DFT results

Compound & Space group & System & Method & Remark & Effective mass of electrons [mₑ] & expt. \\
\hline
tetragonal CsRbH$_2$Cl$_4$ & No. 97 & under 0.5 GPa & r²SCAN & - & 0.44 & - \\
monoclinic Na$_2$SiSe$_3$ & No. 14 & - & r²SCAN & - & 0.79 & - \\
ZrSi2O6 & C222 & at 5 GPa & GGA-PBEsol & - & 0.58 & - \\
α-NiMoO4 & C2/m & +2.4% biaxial strain in the (100) plane & GGA-PBEsol & - & 1.95 & - \\
trigonal GeAs$_4$S$_7$ & No. 164 & - & rev-vdW-DF2 & - & 0.24 & - \\
monoclinic Cd$_2$As$_3$I & No. 15 & +2% (010) biaxial strain, out-of-plane dimension fixed & GGA-PBEsol & - & 0.25 & - \\
chalcopyrite ZnSiP$_2$ & No. 122 & biaxially strained by -0.8% in the (001) plane & HSE & doubtful & 0.33 & unstrained ZnSiP2 (I-42d): electron mass 0.11 m_e \\
tetragonal BaMgAsH & No. 129 & - & PBEsol+D3 & doubtful & 0.55 & - \\
triclinic Cd$_2$Mn$_2$SSe$_3$ & No. 1 & -1.2% strain applied along the [001] axis & r²SCAN & - & 0.20 & - \\
CaPbMo2O8 & I-4 & - & HSE & - & 1.76 & - \\
Rb2LaReN4 & I-4 & - & MS-B86bl & - & 0.76 & - \\
GeSb4S7 & P-3m1 & - & DFT-LDA & - & 0.21 & - \\
trigonal InSnO$_3$ & No. 162 & - & GGA-PBEsol & - & 0.20 & - \\
SrCF & C2/m & -1.5% biaxial strain in the (001) plane & WC & - & 0.81 & - \\
hexagonal LuAgO$_2$ & No. 194 & - & r²SCAN & - & 0.52 & - \\
pyrite-type GeN2 & Pa-3 & +1% biaxial strain in the (001) plane & MS2 & - & 0.51 & - \\
Pb2MgSe3 & Immm & +2% biaxial strain in the (001) plane & r²SCAN & - & 0.21 & - \\
orthorhombic MgCdHgS$_3$ & No. 21 & - & r²SCAN & - & 0.18 & - \\
triclinic Cd$_2$Zn$_3$Te$_2$O$_3$ & No. 1 & - & r²SCAN & - & 0.10 & - \\
wurtzite ZnTe & No. 186 & - & GGA-PBEsol & - & 0.09 & ZnTe (F-43m): electron mass 0.13 m_e \\
orthorhombic In$_3$Al$_2$P$_3$Sb$_2$ & No. 44 & -1% strain applied along the [100] axis & r²SCAN & - & 0.12 & - \\
H8TiP2F6 & P-3m1 & - & DFT-LDA & doubtful & 4.76 & - \\
orthorhombic Zn$_2$HgSSe$_2$ & No. 36 & - & GGA-PBEsol & - & 0.07 & - \\
Na2FeC5N6H4O3 & Pnnm & -3% biaxial strain in the (001) plane & GGA-PBEsol & - & 8.86 & - \\